Compound & Space group & Theory & Remark & Mean atomic volume [Å^3/atom] & lab value \\
\hline
CuCsS$_6$ & No. 2 & vdW-DF3-opt2 & - & 24.5 & volume = 25.24 Å³/atom (diffraction) \\
Cs2TlAgBr6 & Fm-3m & revPBE+D3 & - & 35.1 & - \\
rock-salt CaS & - & optB86b-vdW & - & 22.6 & volume = 23.03 Å³/atom (diffraction) \\
AlTa$_2$C MAX phase & No. 194 & RPBE & - & 14.7 & - \\
SnZrNi$_2$ & No. 225 & PBEsol & - & 15.1 & volume = 15.45 Å³/atom (diffraction) \\
1T-ZrSe2 & P-3m1 & rev-vdW-DF2 & - & 25.1 & - \\
rock-salt VO & Fm-3m & PBE+D3 & - & 8.9 & volume = 8.74 Å³/atom (diffraction) \\
double perovskite TaYSr$_2$O$_6$ & - & RPBE & - & 14.8 & volume = 14.04 Å³/atom (293 K, diffraction) \\
BiSeI & Pnma & BEEF-vdW & - & 38.0 & volume = 32.34 Å³/atom (293 K, diffraction) \\
σ-AlTa$_2$ & - & vdW-DF-cx & - & 16.8 & - \\
triclinic WCuO$_4$ & - & optB88-vdW & - & 11.4 & volume = 11.10 Å³/atom (diffraction) \\
Ga$_2$EuSe$_4$ & No. 70 & r2SCAN+D4 & - & 26.0 & volume = 26.18 Å³/atom (diffraction) \\
GaBr3 & P21/c & PET-OMat (a learned potential that was trained on PBE), at its own relaxed structure and not DFT's & - & 43.1 & volume = 32.76 Å³/atom (diffraction) \\
CoZr$_2$ & No. 140 & revPBE+D3 & - & 17.4 & volume = 18.62 Å³/atom (diffraction) \\
β-FeB & No. 62 & optB86b-vdW & - & 7.9 & volume = 8.23 Å³/atom (300 K, diffraction) \\
Na2ZnGe2S6 & Cc & r2SCAN+rVV10 & - & 22.7 & volume = 22.68 Å³/atom (293 K, diffraction) \\
AgTe & No. 62 & B3LYP & it relaxed far from the starting structure & 33.1 & volume = 25.74 Å³/atom (diffraction) \\
trirutile Ta$_2$MgO$_6$ & - & PBEsol & - & 11.4 & volume = 11.38 Å³/atom (diffraction) \\
CsCl-type TmCd & Pm-3m & BEEF-vdW & - & 25.6 & volume = 24.21 Å³/atom (diffraction) \\
cubic La$_2$O$_3$ & No. 206 & rev-vdW-DF2 & - & 18.3 & volume = 18.62 Å³/atom (diffraction) \\
γ-CuTi-type AgTi & - & HSE06 & - & 17.3 & AgTi (P4/mmm): volume = 17.17 Å³/atom (diffraction) \\
In$_3$Gd & No. 221 & optB86b-vdW & - & 24.8 & - \\
ThS & Fm-3m & vdW-DF2 & - & 25.5 & volume = 22.93 Å³/atom (diffraction) \\
hcp Dy & - & vdW-DF2 & - & 33.2 & volume = 31.52 Å³/atom (diffraction) \\